ordered NbW0.5Mo1.5S3Se3 [P-62m]
functional: rev-vdW-DF2
remark: doubtful
density of states N(E) averaged over approximately E_F ± 0.4 eV: 0.336 states/eV per atom

pyrite-type rhodium diselenide, Sb at the Se position (SbSe), x_Sb = 12.5%
functional: LDA
density of states N(E) averaged over approximately E_F ± 0.4 eV: 0.550 states/eV per atom

NbTiCN [R3m]
functional: r²SCAN
density of states N(E) averaged over approximately E_F ± 0.4 eV: 0.323 states/eV per atom

WSnO5 [Pmma], H at the O position (HO) (site 1 of 5), x_H = 5%
functional: PBEsol
density of states N(E) averaged over approximately E_F ± 0.4 eV: 0.189 states/eV per atom

ordered Ta0.5Nb0.5As0.25P0.75 [Pmm2], Si at the P position (SiP) (next to 6 Nb), x_Si = 8.33%
functional: LAK
density of states N(E) averaged over approximately E_F ± 0.4 eV: 0.214 states/eV per atom

rock-salt HfC [Fm-3m], Ti substituting for Hf, 1 in 16
functional: optB88-vdW
density of states N(E) averaged over approximately E_F ± 0.4 eV: 0.142 states/eV per atom

HgRh2Li4Si [R3m]
functional: PBEsol
density of states N(E) averaged over approximately E_F ± 0.4 eV: 0.384 states/eV per atom

TiAl [Pmmm], Ga substituting for Al (next to 7 Al and 5 Ti), 1 in 12
functional: PBEsol
density of states N(E) averaged over approximately E_F ± 0.4 eV: 0.978 states/eV per atom

MoV2TiSi8 [Pmm2]
functional: WC
density of states N(E) averaged over approximately E_F ± 0.4 eV: 0.513 states/eV per atom

Th6Y2P15Cl [Cm]
functional: r²SCAN
remark: doubtful: the average over energy may be far from the value at the Fermi level itself, and can even change the other way
density of states N(E) averaged over approximately E_F ± 0.4 eV: 0.147 states/eV per atom

Lu2Zn17 [R-3m]
functional: AM05
density of states N(E) averaged over approximately E_F ± 0.4 eV: 0.218 states/eV per atom

inverse perovskite InSc3C
functional: LDA
remark: doubtful: the average over energy may be far from the value at the Fermi level itself, and can even change the other way
density of states N(E) averaged over approximately E_F ± 0.4 eV: 0.338 states/eV per atom

AuAg [P4/mmm]
functional: r²SCAN
density of states N(E) averaged over approximately E_F ± 0.4 eV: 0.259 states/eV per atom

EuFe2As2 (europium iron arsenide) [I4/mmm]
functional: r2SCAN+rVV10
density of states N(E) averaged over approximately E_F ± 0.4 eV: 1.346 states/eV per atom
electron spin polarization in an energy window around E_F: 36.03 %
largest on-site spin moment: 6.728 μB
measured: ordered moment 6.8 μB (for Eu, in the orthorhombic phase that it takes on cooling)

Sn3SiGe2 [Imm2], As at the Ge position (AsGe) (next to 2 Ge and 2 Sn), x_As = 25%
functional: rSCAN
density of states N(E) averaged over approximately E_F ± 0.4 eV: 0.194 states/eV per atom

Ni2PdPt [Pmmm], neutral interstitial H atom (H(i)), 32-atom supercell
functional: PBE
density of states N(E) averaged over approximately E_F ± 0.4 eV: 1.424 states/eV per atom
electron spin polarization in an energy window around E_F: -50.27 %
net spin magnetization integrated over the cell: 16.65 μB
largest on-site spin moment: 0.791 μB

W2C (tungsten semicarbide) [Pbcn]
functional: LAK
density of states N(E) averaged over approximately E_F ± 0.4 eV: 0.459 states/eV per atom

ordered Ba0.5Sr0.5Si2 [P-3m1], Bi at the Si position (BiSi) (site 1 of 2), on 1 of 16 sublattice sites
functional: PBE
density of states N(E) averaged over approximately E_F ± 0.4 eV: 0.278 states/eV per atom

Hf2TaNbN4 [P3m1], neutral Hf vacancy (site 2 of 2), 32-atom cell
functional: BLYP
density of states N(E) averaged over approximately E_F ± 0.4 eV: 0.308 states/eV per atom

Zr4Hf2C3N3 [C2/m]
functional: LDA
density of states N(E) averaged over approximately E_F ± 0.4 eV: 0.268 states/eV per atom
Zr2CN–Hf2CN mixing energy (C2/m endmembers as reference): 3.411 meV atom⁻¹

W3GaN [Pm-3m], S substituting for N, 14.3% S
functional: PBE
density of states N(E) averaged over approximately E_F ± 0.4 eV: 0.445 states/eV per atom

ordered Ta0.25Nb0.75Al3 [Pmmm], Ge at the Al position (GeAl) (site 6 of 6), x_Ge = 8.33%
functional: r²SCAN
density of states N(E) averaged over approximately E_F ± 0.4 eV: 0.217 states/eV per atom

In2Ga2P3Bi [Cm]
functional: revPBE
density of states N(E) averaged over approximately E_F ± 0.4 eV: 0.092 states/eV per atom

HfVTe4 [P2/m], Nb substituting for V, 1 in 4
functional: rev-vdW-DF2
density of states N(E) averaged over approximately E_F ± 0.4 eV: 0.577 states/eV per atom
electron spin polarization in an energy window around E_F: 39.74 %
net spin magnetization integrated over the cell: 4.83 μB
largest on-site spin moment: 1.526 μB

AgCsF3 [I4/mcm], Rb at the Cs position (RbCs), on 1 of 6 sublattice sites
functional: PBEsol
density of states N(E) averaged over approximately E_F ± 0.4 eV: 0.246 states/eV per atom

NiCoSi4 [Pmmn]
functional: PBE
density of states N(E) averaged over approximately E_F ± 0.4 eV: 0.204 states/eV per atom

Al4Sr [I4/mmm]
functional: r²SCAN
density of states N(E) averaged over approximately E_F ± 0.4 eV: 0.245 states/eV per atom

H-phase Ti2CS, Co at the Ti position (CoTi), on 1 of 16 sublattice sites
functional: PBEsol
density of states N(E) averaged over approximately E_F ± 0.4 eV: 0.369 states/eV per atom
electron spin polarization in an energy window around E_F: -6.13 %
net spin magnetization integrated over the cell: 1.356 μB
largest on-site spin moment: 0.977 μB

Pt2Si (diplatinum silicide) [P31m], Ag at the Pt position (AgPt) (11-fold site), on 1 of 18 sublattice sites
functional: PBEsol
density of states N(E) averaged over approximately E_F ± 0.4 eV: 0.141 states/eV per atom

WRe [Cmmm]
functional: PBEsol
density of states N(E) averaged over approximately E_F ± 0.4 eV: 0.823 states/eV per atom

HfTi3CN3 [P4/mmm], neutral Hf on the Ti site (HfTi) (next to 6 N), 32-atom supercell
functional: PBE
density of states N(E) averaged over approximately E_F ± 0.4 eV: 0.378 states/eV per atom

RuCuAl3 [I4mm], Sn substituting for Al (next to 2 Al, 4 Cu and 4 Ru), 1 in 15
functional: PBE
remark: doubtful
density of states N(E) averaged over approximately E_F ± 0.4 eV: 0.362 states/eV per atom